Simulation summary

r2SCAN run on Cu2GaAlO4 (space group P-3m1), +3% biaxial strain in the (0001) plane finished: E_strained − E_unstrained = 18.32 meV/atom, mean in-plane normal stress in the tension-positive convention = 8.900 GPa
PBEsol run on LiRhPdBi (space group F4̄3m) finished: mean atomic volume = 16.1 Å³ per atom
GW (G0W0 from PBE) run on SiGe (space group Cm) (remark: doubtful: the step to a band edge, which was taken from another method's bands, may not hold here) finished: theoretical energy gap = 0.80 eV; vs experiment: Si0.5Ge0.5 (alloy, amorphous): optical gap 1.45 eV (film, hydrogenated a-Si,Ge:H, about 50 at.% Ge, glow discharge, Tauc plot)
PBE run on Ba₂SrTi₃O₉ (space group Amm2) finished: average electron effective mass = 0.82 m₀
PBE run on CoPtSi₄ (space group R3̄m) finished: D_calc = 6.978 g/cm³, mean distance to the closest neighbouring atom = 2.344 angstrom, a-axis length = 3.913 angstrom, lattice parameter c = 39.45 angstrom, mean distance between the platinum site and the 8 closest atoms = 2.496 angstrom
r2SCAN+rVV10 run on PAsO₄ (space group Pnma) finished: mean atomic volume = 12.4 Å³ per atom; vs experiment: volume 12.71 Å³/atom (diffraction)
PBE run on LiAgCuTe₂ (space group C2/m) (remark: doubtful: it includes the strain energy of another functional's geometry) finished: ΔHf = -0.13 eV atom⁻¹
r2SCAN run on SrAl₂HfO₆ (space group R32) finished: ΔHf = -3.34 eV atom⁻¹
r2SCAN run on DyNiSb (space group F-43m) finished: theoretical energy gap = 0.00 eV; vs experiment: band gap 0.13 eV (quoted experiment)
PBEsol run on HfTi₇N₈ (space group P2/m) finished: mean atomic volume = 9.6 Å³ per atom
PET-OMAD-S (machine-learned potential) run on FeSeS (space group Pmn21), +1.2% biaxial strain in the (100) plane finished: minimum optical phonon frequency ω_min at the Γ point (imaginary modes negative) = 157.3 1/cm
LDA run on Ni₃Zn₃GaSb (space group Amm2), under an applied pressure of 8 GPa finished: mean atomic volume = 12.5 Å³ per atom
GW (G0W0 from PBE) run on InBr (space group Cmcm), +2% uniaxial strain along [100], other dimensions held finished: theoretical energy gap = 1.94 eV; vs experiment: InBr (Cmcm): band gap 2.13 eV (an indirect exciton gap, at 2 K, by wavelength-modulated absorption, on a single crystal)
PET-OMat-S (machine-learned potential) run on Mn2PCl (space group P3m1) (remark: not the ground state) finished: modulus of rigidity (Hill average) = 38.03 GPa, aggregate Young's modulus Y (VRH) = 94.25 GPa, second-order elastic constant C11 = 96.69 GPa, second-order elastic constant C12 = 12.31 GPa, second-order elastic constant C13 = 26.53 GPa, second-order elastic constant C33 = 293.1 GPa
MACE-MPA-0 (machine-learned potential) run on SrAg2ZrSn2 (space group R3m) finished: modulus of rigidity (Hill average) = 22.18 GPa, aggregate Young's modulus Y (VRH) = 59.68 GPa, second-order elastic constant C11 = 93.87 GPa, second-order elastic constant C12 = 49.80 GPa, second-order elastic constant C13 = 47.99 GPa, second-order elastic constant C33 = 99.03 GPa
PBEsol run on Ti2HfCN2 (space group Imm2), +1% uniaxial strain along [100], other dimensions held finished: mean distance to the closest neighbouring atom = 2.143 angstrom, distance from hafnium to the closest atom in its first coordination shell = 2.168 angstrom, maximum first-shell Hf–neighbour separation r_max = 2.229 angstrom
LDA run on ReSSe (space group R3m) finished: bulk modulus B0 = 59 GPa
PBE run on InGa₃B₂N₆ (space group P3m1) (remark: doubtful: it includes the strain energy of another functional's geometry) finished: ΔHf = -0.16 eV atom⁻¹
MACE-MPA-0 (machine-learned potential) run on KHgAs3O6 (space group R3) finished: modulus of rigidity (Hill average) = 4.27 GPa, aggregate Young's modulus Y (VRH) = 12.03 GPa, second-order elastic constant C11 = 24.38 GPa, second-order elastic constant C12 = 18.62 GPa, second-order elastic constant C13 = 16.52 GPa, second-order elastic constant C33 = 52.89 GPa
PBEsol run on TiPdNi₂Si₄ (space group Pm), shear strain of +5.4% between the [001] and [010] directions finished: mean distance to the closest neighbouring atom = 2.374 angstrom, distance from nickel to the closest atom in its first coordination shell = 2.326 angstrom, maximum first-shell Ni–neighbour separation r_max = 3.001 angstrom
PBE run on ScBiAl₂O₆ (space group R3), -1.6% uniaxial strain parallel to [0001] finished: minimum optical phonon frequency ω_min at the Γ point (imaginary modes negative) = 123.1 1/cm, direction-averaged optical dielectric constant = 5.295, long-wavelength index of refraction (isotropic average) = 2.301, optical birefringence (extraordinary minus ordinary) = -0.018
AM05 run on WVN₂ (space group P4/mmm), lattice parameters set to ZrVN₂ values (remark: doubtful) finished: magnetization M = 0.23 Bohr magnetons per atom
EAM (force field) run on ZrGa2-type TiAl₂, +1% uniaxial strain parallel to [010] finished: mean atomic volume = 16.7 Å³ per atom; vs experiment: unstrained TiAl2 (Cmmm): volume 16.09 Å³/atom (diffraction)
rVV10 run on rock-salt LaTe (remark: without LO-TO splitting) finished: highest phonon wavenumber at q = 0 (without LO–TO splitting) = 145 1/cm